Simulation summary

C16H24Cl2N2O4 in P-1, #2, +1% biaxial strain in the (001) plane / vdW-DF-cx / theoretical band gap: 1.59 eV
tetragonal scheelite BiVO4, -0.8% biaxial strain in the (001) plane / HSE / theoretical smallest direct gap: 3.482 eV / hole mass (harmonic mean over directions): 1.132 m_e / energy relative to the unstrained cell: 1.202 meV/atom / mean in-plane stress, positive in tension: -1.925 GPa
C18H10Cl2O2S2 in P-1, #2 / r²SCAN+D4 / volume: 11.1 Å³/atom; vs expt.: volume = 11.20 Å³/atom (130 K, diffraction)
ordered PbS0.25Se0.5Te0.25 in Imma, #74, Imma order with 62% unlike pairs / GFN1-xTB (tight binding) / shear modulus (Hill average): 48.52 GPa / Young's modulus (Hill average): 125.4 GPa / highest zone-centre vibration of the computed cell: 221.8 cm⁻¹ / energy relative to the P2/m order: 36.59 meV/atom / Poisson's ratio (Hill average): 0.292 / longitudinal speed of sound in a polycrystal: 4.291 km/s
Pt4Ag3Sn in I4/mmm, +1.2% biaxial strain in the (110) plane / r²SCAN / energy relative to the unstrained cell: 3.500 meV/atom / mean in-plane stress, positive in tension: 2.767 GPa
Mg5Y in P6/mmm, #191 / MEAM (force field) / volume: 25.5 Å³/atom
ordered Mg0.25Zn0.75Se0.75Te0.25 in Amm2, #38 / r²SCAN / hole mass (harmonic mean over directions): 0.292 m_e
C18H10Cl2O2Te2 in P-1, #2 / r²SCAN+rVV10 (remark: doubtful) / hole mass (harmonic mean over directions): 3.324 m_e
ordered Hf0.5Zr0.5MoN2 in P3m1, #156 / HSE06+D3(BJ) / density of states within about 0.2 eV of the Fermi level: 0.213 states/eV per atom
Ba4NiSbO8 in Cmmm, #65 / GGA-PBEsol / net moment: 0.07 μB/atom
C4H4O2 in P2_1, #4, at 1.5 GPa / SOGGA11 / mean electron mass: 2.33 m_e
Cd2SiGeP3As in P1 / HSE / energy of formation: -0.20 eV/atom
BaAgCuAs2 in P4/nmm, #129 / HSE / theoretical band gap: 0.00 eV
Cs2TiI3Cl3 in Fmm2, #42 / GW (G₀W₀@HSE06) / theoretical band gap: 3.23 eV
K2GeBr6 in I4/m / GGA-PBEsol / bulk modulus: 14 GPa
CdNi5 in Cmmm, #65 / rVV10 / volume: 12.5 Å³/atom